We ran HSE06 on inverse Heusler Fe2CoSi (F-43m) (-0.75% biaxial strain in the (001) plane) (remark: doubtful: the cells may be in different spin or electronic states, so their differences needn't come from the stated change) and found that its volume is 11.6 Å³/atom.

When A15 V3Ge (Pm-3n) (-1% uniaxial strain along [001]) is calculated with HSE12s, the volume is 13.0 Å³/atom. As measured, unstrained V3Ge (Pm-3n) has a volume of 13.61 Å³/atom (diffraction).

When theta-aluminum oxide (C2/m) (at 6 GPa) is calculated with rigid-ion Morse (force field), the volume is 8.7 Å³/atom. In the lab, Al2O3 (C2/m) at ambient pressure shows a volume of 9.37 Å³/atom (diffraction).

When Li₅HBr₃F (Cm) is calculated with HSE06, the volume is 19.2 Å³/atom.